{"compound": "Al3LaC3", "space_group": "P6_3/mmc, #194", "method": "LDA", "DOS within ~0.4 eV of EF [states/eV per atom]": 0.230}
{"compound": "AlZn3La", "space_group": "I4mm, #107", "method": "PBEsol", "lowest zone-centre optic mode frequency (negative when imaginary) [cm-1]": 64.87}
{"compound": "ScCu2Sn3", "space_group": "P6/mmm", "method": "PBEsol", "DOS within ~0.2 eV of EF [states/eV per atom]": 0.658, "c11 [GPa]": 74.00, "c12 [GPa]": 83.27, "c13 [GPa]": 51.90, "c33 [GPa]": 145.0, "c44 [GPa]": -12.34}
{"compound": "Ga2TeS", "space_group": "P6_3mc, #186", "system": "P = 4 GPa", "method": "PET-OMat-S+D3(BJ) (machine-learned potential)", "lowest zone-centre optic mode frequency (negative when imaginary) [cm-1]": 28.14}
{"compound": "TiVMo2O6", "space_group": "R3", "method": "HSE06", "remark": "doubtful", "calculated bandgap energy [eV]": 1.0}
{"compound": "La2CN2O2", "space_group": "P-3m1, #164", "system": "lattice parameters set to Y2CN2O2 values", "method": "LDA", "calculated bandgap energy [eV]": 3.6}
{"compound": "Ge2Se3", "space_group": "R-3, #148", "method": "LDA", "remark": "doubtful: it includes the strain energy of another functional's geometry", "formation energy from the elements [eV/atom]": -0.1}
{"compound": "GaAlFe2Ge2", "space_group": "P4mm, #99", "method": "r2SCAN", "DOS within ~0.4 eV of EF [states/eV per atom]": 0.522, "highest zone-center phonon frequency of the computed cell [cm-1]": 363.7, "FeAlGe–FeGaGe mixing energy (P4/nmm endmembers as reference) [meV atom⁻¹]": -1.124}
{"compound": "MgYPt2Si2", "space_group": "P-3m1", "method": "PBEsol", "c33 [GPa]": 147.0, "c44 [GPa]": 46.28, "unscreened plasma energy averaged over polarisation directions [eV]": 5.429, "intraband plasma frequency ωp (E ∥ ab) [eV]": 6.031, "Drude ħω_p (c-axis component) [eV]": 3.961, "direction-averaged resistivity scaling figure of merit (ρ0λ) [10⁻¹⁶ Ω m²]": 12.02}
{"compound": "cobalt(III) fluoride (CoF3)", "space_group": "R-3c, #167", "method": "r2SCAN+rVV10", "maximum spin magnetic moment on a single atom [μB]": 3.234, "experimental value": "ordered moment 4.4 μB (for Co, 4.2 K)"}
{"compound": "PdNiLaAs2", "space_group": "I-4m2, #119", "system": "biaxially strained by +1.5% in the (110) plane", "method": "PBEsol", "volume [Å³/atom]": 18}
{"compound": "In3ZnSr2", "space_group": "Cm, #8", "method": "TPSS", "DOS within ~0.2 eV of EF [states/eV per atom]": 0.367}
{"compound": "Sn2ZrS3Se3", "space_group": "P3m1", "system": "at 2 GPa", "method": "optB88-vdW", "calculated bandgap energy [eV]": 0.4}
{"compound": "GaCuLaMg", "space_group": "F-43m, #216", "method": "MS-B86bl", "volume [Å³/atom]": 21}
{"compound": "SnCu3", "space_group": "I4/mmm, #139", "method": "HSE06", "calculated bandgap energy [eV]": 0.0, "experimental value": "SnCu3 (Cmcm): band gap 0 eV (metallic, no gap)"}
{"compound": "Se5S3", "space_group": "P1, #1", "system": "P = 8 GPa", "method": "r2SCAN+D3(BJ)", "lowest zone-centre optic mode frequency (negative when imaginary) [cm-1]": 44.59}
{"compound": "VHfTa2N4", "space_group": "P4mm, #99", "method": "HSE06", "DOS within ~0.2 eV of EF [states/eV per atom]": 0.362}
{"compound": "AlCu2Ta", "space_group": "P4/mmm, #123", "system": "lattice parameters set to TaRh2Al values", "method": "r2SCAN+rVV10", "DOS within ~0.2 eV of EF [states/eV per atom]": 0.464}
{"compound": "hexagonal zirconium monoxide", "space_group": "P-62m, #189", "system": "+3.6% [0001]/[1-100] shear strain", "method": "PET-OMat-S (machine-learned potential)", "remark": "without LO-TO splitting", "top zone-centre optical mode [cm-1]": 542}
{"compound": "Zn2Ba2PSbF2", "space_group": "P4mm, #99", "method": "PBEsol", "Hill-averaged shear modulus GH [GPa]": 26.03, "Hill Young's modulus EH [GPa]": 67.19, "c11 [GPa]": 100.3, "c12 [GPa]": 32.45, "c13 [GPa]": 38.29, "c33 [GPa]": 68.40}
{"compound": "GaBaPO", "space_group": "P3m1, #156", "method": "TM", "reciprocal of the direction-averaged inverse hole effective mass [m_0]": 0.254}
{"compound": "Al4PN2Sb", "space_group": "Pm, #6", "method": "vdW-DF3-opt1", "DOS within ~0.2 eV of EF [states/eV per atom]": 0.141}
{"compound": "TiSe2", "space_group": "Pnma", "method": "PBEsol+DMFT", "long-time d-shell moment in the paramagnet (maximum over sites) [μB]": 0.074, "largest instantaneous d-shell magnetic moment [μB]": 1.533, "quasiparticle mass enhancement factor m*/mb": 1.100}
{"compound": "Ta4GeSiN2", "space_group": "P-6m2, #187", "method": "PBEsol", "formation energy from the elements [eV/atom]": -0.7}
{"compound": "TiHfB4", "space_group": "P6/mmm, #191", "method": "r2SCAN", "formation energy from the elements [eV/atom]": -1.1}
{"compound": "In2GeF4", "space_group": "I4/mmm", "method": "LDA", "reciprocal of the direction-averaged inverse hole effective mass [m_0]": 2.091, "Hill-averaged shear modulus GH [GPa]": 20.57, "Hill Young's modulus EH [GPa]": 53.45, "c11 [GPa]": 75.43, "c12 [GPa]": 51.93}
{"compound": "VLiBeO4", "space_group": "I-4, #82", "method": "LDA", "electron band mass [m_0]": 3.67}
{"compound": "ScGd3N", "space_group": "Pm-3m, #221", "method": "HSE06", "c44 [GPa]": 49.87, "maximum spin magnetic moment on a single atom [μB]": 7.226, "Poisson's ratio (Voigt–Reuss–Hill average)": 0.272, "longitudinal acoustic velocity (polycrystalline average) [km/s]": 4.076, "vt (polycrystal) [km/s]": 2.280, "Debye temperature derived from elastic moduli [K]": 258.9}
{"compound": "BiLuO2I2", "space_group": "P4mm, #99", "method": "LDA", "electron band mass [m_0]": 0.23}
{"compound": "V2Ti2C3", "space_group": "I4/mmm, #139", "method": "PET-OMat-S (machine-learned potential)", "formation energy from the elements [eV/atom]": -0.6}
{"compound": "sodium hydrogen selenide (NaHSe)", "space_group": "P2_1/m, #11", "method": "EV93", "electron band mass [m_0]": 0.34}
{"compound": "SnAl2GeSe3S", "space_group": "Cm, #8", "method": "PBEsol", "remark": "doubtful: the cell and its end members may not have kept one structure", "Al2Sn2Se3S–Al2Ge2Se3S mixing energy (Fmm2 endmembers as reference) [meV atom⁻¹]": -2.958}